DFT results

rev-vdW-DF2 predicts that TiMoSe4 (space group #187) (at 6 GPa) has a volume of 19.1 Å³/atom.
DFT-PBE gives HfAgGa2 (space group #123) (+3% biaxial strain in the (001) plane) a volume of 18.1 Å³/atom.
DFT-PBEsol predicts that Al3P2As (space group #156) (-3.6% biaxial strain in the (0001) plane) has a volume of 20.2 Å³/atom.
PBE+U predicts that Sr2HoMn3O7 (space group #47) has a volume of 13.8 Å³/atom.
PBE+D3(BJ) gives rock-salt CaO (space group Fm-3m) a volume of 13.8 Å³/atom. In experiments on it, the volume is 13.95 Å³/atom (298 K, diffraction).
PET-MAD-S 1.6+D3(BJ) (machine-learned potential) gives HfSi2O6 (space group C222) a volume of 16.7 Å³/atom.
AM05 predicts that TiZn (space group #187) has a volume of 15.0 Å³/atom.
DFT-PBEsol gives BaTaAsO2 (space group P4/mmm) a volume of 17.7 Å³/atom.
DFT-PBEsol gives TaMn3Zn4 (space group Cmmm) (-1.5% biaxial strain in the (100) plane) a volume of 13.4 Å³/atom.
PET-MAD-S 1.6 (machine-learned potential) predicts that AlInN2 (space group P4/nmm) has a volume of 10.6 Å³/atom.
PET-OMat-S+D3(BJ) (machine-learned potential) predicts that orthorhombic SiP2 (space group #55) has a volume of 19.1 Å³/atom. Experimentally, SiP2 (Pa-3) has a volume of 15.36 Å³/atom (diffraction).
PET-OMat-S (machine-learned potential) gives Hf6ZrN7 (space group #12) (+0.8% biaxial strain in the (001) plane) a volume of 11.8 Å³/atom.
DFT-PBE predicts that Mo6C5 (space group #12) has a volume of 11.4 Å³/atom.
DFT-PBEsol predicts that BaZrAl8 (space group #12) (+3.6% uniaxial strain along [010]) has a volume of 20.6 Å³/atom.
DFT-PBE gives tetragonal GeO2 (+1% biaxial strain in the (100) plane) a volume of 9.8 Å³/atom. In the lab, unstrained GeO2 (P42/mnm) shows a volume of 9.20 Å³/atom (diffraction).
DFT-PBE gives TaNb2VO10 (space group #6) (-1.2% uniaxial strain along [010]) a volume of 13.7 Å³/atom.